Simulation summary

r2SCAN+rVV10 shifted to the HSE06 gap predicts that F4GeMg in C2, monoclinic has an index of refraction along a at a wavelength of 589 nm of 1.55, an index of refraction at 589 nm for light polarized perpendicular to the ab-plane of 1.59 and an index of refraction along b at a wavelength of 589 nm of 1.63.

r2SCAN+rVV10 shifted to the HSE06 gap gives C12H9Cl2CuN3S in Cc, monoclinic a n at 589 nm along the indicatrix axis 37° from the crystallographic c axis of 2.03, an index of refraction along b at a wavelength of 589 nm of 2.20 and a RI at 589 nm (vibration direction 11° from a) of 2.32.

r2SCAN+U shifted to the HSE06 gap gives Ba3MnO24Sr5Ti7 in Cm, monoclinic a n at 589 nm along the indicatrix axis 33° from the crystallographic c axis of 2.33, an index of refraction along b at a wavelength of 589 nm of 2.34 and a RI at 589 nm (vibration direction 33° from a) of 2.34.

r2SCAN shifted to the HSE06 gap gives BiCuPtSe3 in P212121 an index of refraction along a at a wavelength of 589 nm of 4.51, an index of refraction along b at a wavelength of 589 nm of 4.63 and a refractive index along the c axis at 589 nm of 4.78.

r2SCAN+rVV10 shifted to the HSE06 gap predicts that CuSiF6·4H2O in P2_1/c, monoclinic has a RI at 589 nm (vibration direction 5° from a) of 1.42, an index of refraction along b at a wavelength of 589 nm of 1.42 and a refractive index (589 nm, nearly ⊥ ab plane) of 1.43.

r2SCAN+rVV10 shifted to the HSE06 gap predicts that GeRbTe3Tm in P2_1/m, monoclinic has a n at 589 nm along the indicatrix axis 19° from the crystallographic c axis of 2.87, an index of refraction along b at a wavelength of 589 nm of 3.34 and a RI at 589 nm (vibration direction 41° from a) of 3.24.

r2SCAN+rVV10 shifted to the HSE06 gap predicts that the ytterbium bismuth bromide YbBiBr6 in R3, rhombohedral has a refractive index perpendicular to the c axis at 589 nm of 2.41 and a refractive index along the c axis at 589 nm of 2.53.

r2SCAN shifted to the HSE06 gap predicts that the rubidium zinc arsenide RbZn4As3 in P4/mmm, tetragonal has a refractive index perpendicular to the c axis at 589 nm of 3.81 and a refractive index along the c axis at 589 nm of 3.64.

r2SCAN shifted to the HSE06 gap gives K2O12P4Sr in I-4, tetragonal a refractive index perpendicular to the c axis at 589 nm of 1.55 and a refractive index along the c axis at 589 nm of 1.56.

r2SCAN shifted to the HSE06 gap predicts that CsPu2O8 in P1 has a RI at 589 nm (vibration direction 38° from a) of 1.81, a n (λ = 589 nm, E at 10° to b) of 2.09 and a n at 589 nm along the indicatrix axis 22° from the crystallographic c axis of 2.64.

r2SCAN+U shifted to the HSE06 gap predicts that SrMnSeO6 in P312 has a refractive index perpendicular to the c axis at 589 nm of 2.15 and a refractive index along the c axis at 589 nm of 1.96.

r2SCAN+U shifted to the HSE06 gap gives the sodium cobalt oxide Na3CoO3 in P-1, triclinic a RI at 589 nm (vibration direction 35° from a) of 1.68, a RI at 589 nm (vibration direction 55° from a) of 1.84 and a n (λ = 589 nm, E at 30° to b) of 1.91.

r2SCAN+rVV10 shifted to the HSE06 gap gives the sodium ruthenium bromide NaRuBr6 in P4_2/m, tetragonal a refractive index perpendicular to the c axis at 589 nm of 1.51 and a refractive index along the c axis at 589 nm of 1.35.

r2SCAN+U+rVV10 shifted to the HSE06 gap gives Cl3CrFRb2 in Immm, orthorhombic an index of refraction along a at a wavelength of 589 nm of 1.60, an index of refraction along b at a wavelength of 589 nm of 1.78 and a refractive index along the c axis at 589 nm of 1.67.

r2SCAN+rVV10 shifted to the HSE06 gap predicts that the potassium terbium magnesium bromide KTbMgBr6 in P-31c, trigonal has a refractive index perpendicular to the c axis at 589 nm of 1.81 and a refractive index along the c axis at 589 nm of 1.78.

r2SCAN+rVV10 shifted to the HSE06 gap gives the potassium sodium neptunium bromide K2NaNpBr8 in P2/m, monoclinic a RI at 589 nm (vibration direction 32° from a) of 1.84, an index of refraction along b at a wavelength of 589 nm of 1.89 and a n at 589 nm along the indicatrix axis 31° from the crystallographic c axis of 2.03.

r2SCAN+U shifted to the HSE06 gap predicts that the cesium gadolinium iron oxide CsGdFeO3 in P2_1/m, monoclinic has an index of refraction at 589 nm for light polarized perpendicular to the ab-plane of 1.87, an index of refraction along b at a wavelength of 589 nm of 2.05 and an index of refraction along a at a wavelength of 589 nm of 2.07.

r2SCAN shifted to the HSE06 gap gives Sb2(PO4)3 in R-3 a refractive index perpendicular to the c axis at 589 nm of 1.80 and a refractive index along the c axis at 589 nm of 1.79.

r2SCAN+rVV10 shifted to the HSE06 gap gives C5H12ClN in P2_1/c, monoclinic a n at 589 nm along the indicatrix axis 19° from the crystallographic c axis of 1.58, an index of refraction along b at a wavelength of 589 nm of 1.69 and a RI at 589 nm (vibration direction 10° from a) of 1.70.

r2SCAN+U shifted to the HSE06 gap gives the francium potassium nickel fluoride Fr2KNiF6 in I4/mmm, tetragonal a refractive index perpendicular to the c axis at 589 nm of 1.63 and a refractive index along the c axis at 589 nm of 1.56.

r2SCAN+rVV10 shifted to the HSE06 gap predicts that TlTaOBr2Cl2 in C2 has an index of refraction along b at a wavelength of 589 nm of 2.26, a RI at 589 nm (vibration direction 3° from a) of 2.27 and a refractive index (589 nm, nearly ⊥ ab plane) of 2.46.

r2SCAN+U shifted to the HSE06 gap predicts that the sodium manganese oxide Na8Mn4O11 in P1, triclinic has a n (λ = 589 nm, E at 17° to b) of 1.98, a RI at 589 nm (vibration direction 24° from a) of 2.16 and a n at 589 nm along the indicatrix axis 30° from the crystallographic c axis of 2.20.

r2SCAN+rVV10 shifted to the HSE06 gap gives AgHg2Br5 in Cm an index of refraction along b at a wavelength of 589 nm of 2.20, an index of refraction at 589 nm approximately perpendicular to the bc-plane of 2.41 and a n at 589 nm along the indicatrix axis 6° from the crystallographic c axis of 2.64.

r2SCAN shifted to the HSE06 gap predicts that K3NaZr2O6 in C2/m has an index of refraction at 589 nm for light polarized perpendicular to the ab-plane of 1.82, an index of refraction along b at a wavelength of 589 nm of 1.87 and an index of refraction along a at a wavelength of 589 nm of 1.87.

r2SCAN shifted to the HSE06 gap gives YAgMo2O8 (silver yttrium molybdate) in P-1, triclinic a n (λ = 589 nm, E at 13° to b) of 2.19, a RI at 589 nm (vibration direction 11° from a) of 2.36 and a n at 589 nm along the indicatrix axis 35° from the crystallographic c axis of 2.45.

r2SCAN+rVV10 shifted to the HSE06 gap predicts that Br2Ca2Se in P-3m1, trigonal has a refractive index perpendicular to the c axis at 589 nm of 2.00 and a refractive index along the c axis at 589 nm of 1.97.

r2SCAN+rVV10 shifted to the HSE06 gap gives the yttrium cobalt iodide Y7CoI12 in R-3, rhombohedral a refractive index perpendicular to the c axis at 589 nm of 2.00 and a refractive index along the c axis at 589 nm of 2.45.

r2SCAN shifted to the HSE06 gap gives the copper manganese gallium sulfide CuMnGaS3 in Cm, monoclinic an index of refraction at 589 nm approximately perpendicular to the bc-plane of 2.76, a n (λ = 589 nm, E at 45° to b) of 2.81 and a n at 589 nm along the indicatrix axis 45° from the crystallographic c axis of 2.82.

r2SCAN+rVV10 shifted to the HSE06 gap gives BrOPa in C2/m, monoclinic a refractive index (589 nm, nearly ⊥ ab plane) of 1.62, a n (λ = 589 nm, E at 31° to b) of 2.46 and a RI at 589 nm (vibration direction 30° from a) of 3.94.

r2SCAN shifted to the HSE06 gap predicts that NaPH in P1 has a n (λ = 589 nm, E at 38° to b) of 2.00, a RI at 589 nm (vibration direction 14° from a) of 2.05 and a n (λ = 589 nm, E at 54° to b) of 2.31.

r2SCAN shifted to the HSE06 gap predicts that Hf2ZrAu4Sn4 intermetallic in I-42m, tetragonal has a refractive index perpendicular to the c axis at 589 nm of 5.39 and a refractive index along the c axis at 589 nm of 5.77.

r2SCAN shifted to the HSE06 gap gives Rb2CuCl4·2H2O in P4_2/mnm, tetragonal a refractive index perpendicular to the c axis at 589 nm of 1.65 and a refractive index along the c axis at 589 nm of 1.64. When it is measured, the refractive index is 1.648 (at 589 nm, in the basal plane, grain immersion in white light) and the refractive index is 1.621 (at 589 nm, along c, grain immersion in white light).